{"compound": "diphosphorus triselenide (P2Se3)", "space_group": "P21/c, monoclinic", "system": "free-standing 2D crystal, 3-layer slab", "method": "DFT-LDA", "CBM depth below vacuum [eV]": 3.68}
{"compound": "ScCu2InO4", "space_group": "P-3m1", "system": "N substituting for O (site 2 of 2), 6.25% N", "method": "DFT-LDA", "lattice parameter a [Å]": 3.223, "c [Å]": 11.35, "mean distance between the dopant and the closest atom [Å]": 1.767, "volumetric strain based on volume per atom [%]": 0.146}
{"compound": "B11 ZrAg(110) slab", "system": "d_slab = 4.9 Å", "method": "PET-MAD-S 1.6 (machine-learned potential)", "surface energy γ [J/m²]": 1.54}
{"compound": "HfZrO4", "space_group": "Cmmm", "system": "(100) surface, 3.4 Å film", "method": "DFT (PBE)", "workfunction [eV]": 5.89}
{"compound": "Ta6Fe7", "space_group": "R-3m, rhombohedral", "method": "SevenNet-l3i5 (machine-learned potential)", "formation energy [eV/atom]": -0.25}
{"compound": "ordered InSb0.125P0.125As0.75", "space_group": "Cm, monoclinic", "method": "DFT (PBE)", "calculated electronic band gap [eV]": 0.00}
{"compound": "antimony sulfobromide (SbSBr)", "space_group": "Pnma, orthorhombic", "system": "neutral Sb-site vacancy, periodic cell with 24 atoms", "method": "PBE+D3(BJ)", "average outward displacement of the defect's nearest neighbors [Å]": -0.525, "maximum host-atom displacement [Å]": 2.224}
{"compound": "alpha-germanium monosulfide", "system": "free-standing 2D crystal, 1 ML", "method": "DFT (PBE)", "CBM depth below vacuum [eV]": 3.30, "measured": "GeS (Pnma): electron affinity 4.11 eV (photoemission ionisation energy minus band gap)"}
{"compound": "ordered MoTe1.5S0.5", "space_group": "Cm, monoclinic", "method": "r2SCAN+rVV10", "lattice parameter a [Å]": 28.59, "cell length b [Å]": 3.443, "c [Å]": 5.953, "crystallographic density D_x [g cm⁻³]": 7.013, "average nearest-neighbor distance ⟨d_NN⟩ [Å]": 2.563, "conventional-cell β [degrees]": 101.3}
{"compound": "TaSiC2", "space_group": "P3m1, trigonal", "system": "neutral Si on the Ta site (site 3 of 3), periodic cell with 36 atoms", "method": "DFT (PBE)", "average outward displacement of the defect's nearest neighbors [Å]": -0.170, "maximum host-atom displacement [Å]": 0.435}
{"compound": "MgHg2S2Se(11-20) slab", "space_group": "P3m1, trigonal", "system": "d_slab = 8.5 Å", "method": "DFT (PBE)", "surface energy γ [J/m²]": 0.24}
{"compound": "VGe2", "space_group": "P6222", "method": "DFT-LDA", "remark": "doubtful: it includes the strain energy of another functional's geometry", "formation energy [eV/atom]": -0.25}
{"compound": "NaCl-type calcium selenide", "method": "r2SCAN meta-GGA", "compression modulus [GPa]": 52, "measured": "bulk modulus 49 GPa (NaCl type, mean cation polyhedral modulus, equals crystal's by symmetry)"}
{"compound": "Fe2P", "space_group": "P4/nmm", "method": "TPSS", "DOS near E_F (about ±0.4 eV) [states/eV per atom]": 0.832, "spin polarization near the Fermi level [%]": -57.34, "largest on-site spin moment [μB]": 1.739, "measured": "Fe2P (P-62m): ordered moment 0.92 μB (single crystal, for Fe, 77 K, polarized neutron diffraction at liquid-nitrogen temperature)"}
{"compound": "In5GaAsSb5", "space_group": "Cm, monoclinic", "method": "LAK", "remark": "doubtful: it includes the strain energy of another functional's geometry", "formation energy [eV/atom]": -0.30}
{"compound": "cesium iodide (CsI)", "space_group": "Fm-3m, cubic", "method": "PBE+D4", "calculated electronic band gap [eV]": 3.96, "measured": "CsI (CsCl type, Pm-3m): band gap 6.1 eV"}
{"compound": "NiCu", "system": "(001) film, about 8 Å thick ({311} on the underlying cubic axes)", "method": "DFT (PBEsol)", "calculated electronic band gap [eV]": 0.00}
{"compound": "delafossite PdCoO2", "method": "DFT (PBEsol)", "remark": "doubtful", "DOS near E_F (about ±0.2 eV) [states/eV per atom]": 0.176, "mean carrier speed at the Fermi energy [10⁵ m/s]": 4.792}
{"compound": "BAlSb2", "space_group": "R3m, rhombohedral", "method": "DFT-LDA", "formation energy [eV/atom]": 0.29}
{"compound": "CuNbO3", "space_group": "C2/m", "system": "(100) surface, 10.2 Å film", "method": "MACE-MPA-0 (machine-learned potential)", "surface energy γ [J/m²]": 0.41}
{"compound": "Hg4Te3S", "space_group": "P-43m", "system": "P substituting for Te, 1 in 12", "method": "PBE+D3", "calculated energy gap between occupied and unoccupied states [eV]": 0.000}
{"compound": "ordered GaSe0.25S0.75", "space_group": "Cm, monoclinic", "system": "free-standing 2D crystal, 3-layer slab", "method": "PBE0@PBE", "calculated electronic band gap [eV]": 3.18}
{"compound": "titanium monoselenide (TiSe)", "system": "slab model of the (100) surface, t ≈ 10 Å, outermost Se atoms replaced with S", "method": "vdW-DF2", "workfunction [eV]": 4.72}
{"compound": "hexagonal cadmium telluride(11-20) slab", "system": "d_slab = 11.5 Å", "method": "DFT-LDA", "calculated electronic band gap [eV]": 1.33, "measured": "CdTe (P63mc): band gap 1.47 eV (film, UV-Vis absorption)"}